NaSr11B4N12 (P4/mmm, no. 123), neutral N-site vacancy (VN), under nitrogen-rich conditions | r²SCAN | E_form: 0.3 eV
Pb3O4 (P42/mbc) | HSE06 with spin-orbit coupling | theoretical E_gap: 2.0 eV; vs lab value: band gap 2.1 eV (powder, optical)